Computed values

According to DFT (PBEsol), Ge3N8Si3 in #6 has a lattice constant a of 7.813 Å, a cell length b of 2.994 Å and a lattice constant c of 7.845 Å.

At the r2SCAN meta-GGA level, H on the N site (site 4 of 4) in titanium molybdenum nitride (Ti3Mo5N8) in #25 (6.25% H-doped) shows a lattice constant a of 2.873 Å, a cell length b of 11.16 Å, a lattice constant c of 4.937 Å, an average bond length at the dopant site (6 nearest neighbors) of 2.216 Å and a relative change in volume per atom of 0.155 %.

According to DFT (PBE), Al on the Si site (site 3 of 3) in C2SiTa in #156 (11.1% Al-doped) has a lattice constant a of 3.242 Å, a lattice constant c of 16.53 Å, an average bond length at the dopant site (4 nearest neighbors) of 2.055 Å and a relative change in volume per atom of 0.793 %.

According to DFT (PBEsol), La on the Hf site in magnesium hafnium titanium oxide (MgHfTiO5) in #12 (1 of 6 replaced) has a lattice constant a of 10.06 Å, a cell length b of 3.873 Å, a lattice constant c of 10.22 Å, an average bond length at the dopant site (6 nearest neighbors) of 2.346 Å and a relative change in volume per atom of 1.935 %.

According to DFT (PBE), SeSn2Te in #166 has a lattice constant a of 4.400 Å and a lattice constant c of 21.62 Å.

According to DFT (PBEsol), Ge3Si2Sn in #119 (biaxially strained by +1% in the (001) plane) has a lattice constant a of 4.085 Å and a lattice constant c of 17.11 Å.

According to DFT (PBEsol), I substituting for S in Ge2STe in Cm (under -2% of biaxial strain in the (100) plane ({0001} on the underlying hexagonal axes), 14.3% I) has a lattice constant a of 7.452 Å, a cell length b of 3.902 Å, a lattice constant c of 6.664 Å, an average bond length at the dopant site (3 nearest neighbors) of 2.948 Å and a relative change in volume per atom of 2.833 %.

At the DFT (PBEsol) level, Hf on the Ti site in C2SiTi in #186 (1 of 8 replaced) shows a lattice constant a of 3.235 Å, a lattice constant c of 10.35 Å, an average bond length at the dopant site (4 nearest neighbors) of 2.099 Å and a relative change in volume per atom of 1.476 %.

At the DFT-LDA level, a 2D sheet of Br5I3Mg4 shows a lattice constant a of 7.772 Å, a cell length b of 13.39 Å and a geometric thickness (center to center of the outermost atoms) of 3.532 Å.

At the DFT-LDA level, zinc-blende cadmium(II) telluride in #216 shows a lattice constant a of 6.423 Å. Experiment gives it a = 6.482 Å (zinc blende).

At the DFT (PBE) level, Ge on the Ga site (next to 2 P and 2 Sb) in AlGa3PSb3 in #8 (16.7% Ge-doped) shows a lattice constant a of 14.05 Å, a cell length b of 4.361 Å, a lattice constant c of 7.379 Å, an average bond length at the dopant site (4 nearest neighbors) of 2.662 Å and a relative change in volume per atom of 0.991 %.

According to PBE+D3(BJ), P on the Se site (site 2 of 5) in Se5Ta2Te3W2 in #156 (1 of 15 replaced) has a lattice constant a of 3.404 Å, a lattice constant c of 26.22 Å, an average bond length at the dopant site (3 nearest neighbors) of 2.459 Å and a relative change in volume per atom of -0.445 %.

At the DFT (PBEsol) level, lithium orthogermanate in #63 shows a lattice constant a of 7.779 Å, a cell length b of 7.324 Å, a lattice constant c of 6.044 Å, a theoretical density of 3.171 g cm⁻³, a mean nearest-neighbour distance of 1.845 Å and an average distance d_avg from Ge to the 4 nearest atoms of 1.776 Å. When it is measured, a = 7.76, b = 7.36, c = 6.05 Å (diffraction, on the paper's own axes).

According to r2SCAN+D3(BJ), TeSeO6 in C2 has a lattice constant a of 4.960 Å, a cell length b of 8.585 Å, a lattice constant c of 4.959 Å, a theoretical density of 5.040 g cm⁻³, a mean nearest-neighbour distance of 1.832 Å and an angle β between the conventional lattice vectors a and c of 109.3 degrees.

According to DFT (PBE), hafnium(IV) silicate in #216 has a lattice constant a of 8.293 Å, a theoretical density of 3.151 g cm⁻³, a mean nearest-neighbour distance of 1.693 Å and a shortest interatomic distance of 1.642 Å. In experiments on HfSiO4 (tetragonal, I41/amd), the density is 7 g/cm³ (298 K).

According to DFT (PBE), Sc4InN5 in R-3m has a lattice constant a of 3.231 Å and a lattice constant c of 39.28 Å.